Compound & Symmetry & Functional & Remark & Result & lab value \\
\hline
Ti$_{3}$Ni$_{12}$Ga & P-6m2 & PBE & - & magnetic moment 0.00 μ_B/atom & - \\
ordered Pt$_{2}$Si$_{0.25}$Ge$_{0.75}$ & P-6m2 & SevenNet-l3i5 (machine-learned potential) & doubtful: it relaxed to a cell whose proportions differ from the given one's by over 8% & volume per atom 15.7 Å³ per atom & - \\
Bi & P4/nmm & MACE-MPA-0 (machine-learned potential) & - & volume per atom 34.8 Å³ per atom & Bi (R-3m): volume 34.99 Å³/atom (4 K, diffraction) \\
RhCuSbAs & P3m1 & PET-OMat-S (machine-learned potential) & without LO-TO splitting & highest optical phonon frequency at Γ 230 cm⁻¹ & - \\